Computed values

According to DD-RSH-CAM, Na2SrSnSe4 [I-42m, No. 121] has a calculated DD-RSH-CAM band gap of 3.61 eV.
At the DD-RSH-CAM level, MgAl2SiN4 [Pmn21] shows a calculated DD-RSH-CAM band gap of 6.58 eV.
At the DD-RSH-CAM level, perovskite SrGeO3 shows a calculated DD-RSH-CAM band gap of 3.23 eV. Measurements on it find a band gap of 2.7 eV (cubic perovskite).
According to DD-RSH-CAM, Li4P2O7 [P-1] has a calculated DD-RSH-CAM band gap of 10.81 eV.
According to DD-RSH-CAM, NaSbF6 [Fm-3m, No. 225] has a calculated DD-RSH-CAM band gap of 13.72 eV.
According to DD-RSH-CAM, rock salt SrO [Fm-3m, No. 225] has a calculated DD-RSH-CAM band gap of 6.39 eV. As measured, it has a band gap of 5.8 eV.
At the DD-RSH-CAM level, Cd5TeS4 [I-4m2, No. 119] shows a calculated DD-RSH-CAM band gap of 1.70 eV. Experimentally, CdS0.8Te0.2 (alloy) has an optical gap of 2.0 eV (film, direct allowed transition, Tauc plot).
At the DD-RSH-CAM level, MgSnF4 [C2] shows a calculated DD-RSH-CAM band gap of 6.04 eV.
At the DD-RSH-CAM level, Ca4Ta2O9 [P-3c1, No. 165] shows a calculated DD-RSH-CAM band gap of 7.98 eV.
At the DD-RSH-CAM level, ZnIn2GeN4 [Pc, No. 7] shows a calculated DD-RSH-CAM band gap of 1.82 eV.
According to DD-RSH-CAM, Zn2(BO3)(OH) [P2_1, No. 4] has a calculated DD-RSH-CAM band gap of 7.60 eV. Experimentally, it has a band gap of 5.33 eV (powder, 295 K, diffuse reflectance).